Calculated properties

Within r2SCAN+rVV10, K3TaO4 (P2/c) is found to have a volume of 15.8 Å³/atom.
Within DFT (r2SCAN), trigonal KY2AgO4 (potassium yttrium silver oxide) (P-3m1, #164) is found to have a volume of 16.2 Å³/atom.
tetragonal CaPd4Te2 (calcium palladium telluride) (P4_2/mnm, #136) was studied in DFT-PBEsol, where its volume equals 19.2 Å³/atom.
Be2B2O5 (Pna21) was studied in DFT (r2SCAN), where its volume equals 7.1 Å³/atom.
monoclinic mercurous tungstate (Hg2WO4) (C2/c, #15) was studied in HSEsol, where its volume equals 16.2 Å³/atom.
Within HSE06+D3, rhombohedral NaCuS (sodium copper sulfide) (R3m, #160) is found to have a volume of 18.4 Å³/atom.
Within DFT (r2SCAN), monoclinic calcium gallate (CaGa2O4) (P2/m, #10) is found to have a volume of 11.8 Å³/atom. Experimentally, CaGa2O4 (P21/c) has a volume of 13.29 Å³/atom (diffraction).
Within DFT (r2SCAN), rhombohedral sodium metavanadate (NaVO3) (R3c, #161) is found to have a volume of 10.7 Å³/atom. When NaVO3 (Cc) is measured, the volume is 13.74 Å³/atom (diffraction).